Simulation summary

Au3Fe (C2/m) by DFT-LDA → net moment 0.8 μB per atom [observed: Au3Fe (alloy, Fm-3m): saturation moment per atom = 0.725 μB]
MnCoPdNi (Pmm2), -3% biaxial strain in the (001) plane, other dimensions held by DFT (PBE) → net moment 1.5 μB per atom